HfRh2Zn (space group Fm-3m) / HSE / V/N: 15.1 A^3/atom
half-Heusler TiPtGe (space group F-43m) / PET-OMat-S (machine-learned potential) / V/N: 17.9 A^3/atom
Ra2Cu4AsP3 (space group Amm2) / r2SCAN+rVV10 / V/N: 20.3 A^3/atom
Hf2LiIn (space group P4/mmm) / HSE / V/N: 19.8 A^3/atom
RbLiTa2O6 (space group Pmm2) / HSE / V/N: 12.8 A^3/atom
V3HfCN3 (space group I4mm) / r²SCAN / V/N: 9.6 A^3/atom
Hg3Te2I2 (space group I213) / SevenNet-l3i5 (machine-learned potential) / V/N: 38.8 A^3/atom [experimental value: Hg3Te2I2 (C2/c): volume 34.77 Å³/atom (diffraction)]
Cu2InGaSe4 (space group I-4) / GGA-PBEsol / V/N: 22.8 A^3/atom
MnRu2Bi (space group Fm-3m) / DFT-LDA / V/N: 15.2 A^3/atom
half-Heusler TaIrGe / GGA-PBEsol / V/N: 17.7 A^3/atom
C (space group Fd-3m), -2.4% biaxial strain in the (110) plane / CAM-B3LYP / V/N: 5.4 A^3/atom [experimental value: unstrained C (Fd-3m): volume 5.67 Å³/atom (diffraction)]
RhCu7 (space group P4/mmm) / DFT-LDA / V/N: 11.3 A^3/atom